First-principles data

Au2O3 in #43 was studied in DFT-r2SCAN, where its mean atomic volume equals 13.3 Å3/atom. As measured, it has a volume of 12.95 Å³/atom (diffraction).

Pr2Co2Pt6As in Amm2 was studied in DFT-PBE, where its mean atomic volume equals 18.0 Å3/atom.

Within PBE+D3(BJ), ScB3N4 in Pmm2 is found to have a mean atomic volume of 10.0 Å3/atom.

Within PET-MAD-S 1.6 (machine-learned potential), MoWGeSi3 in #6 (under biaxial strain of -2% in the (001) plane) is found to have a mean atomic volume of 13.3 Å3/atom.

Within SevenNet-l3i5 (machine-learned potential), Zr2TiSi in #166 (remark: not the ground state) is found to have a mean atomic volume of 18.4 Å3/atom.

Within WC, high quartz (SiO2) (uniaxially strained by +0.5% along [0001]) is found to have a mean atomic volume of 13.7 Å3/atom. As measured, unstrained SiO2 (P6222) has a volume of 13.23 Å³/atom (diffraction).

Within PBE+D4, BiGaO3 in C2/m (-0.8% uniaxial strain along [001]) is found to have a mean atomic volume of 13.5 Å3/atom.

baddeleyite TiO2 was studied in DFT-PBE, where its mean atomic volume equals 10.0 Å3/atom. In the lab, it shows a volume of 8.68 Å³/atom (diffraction).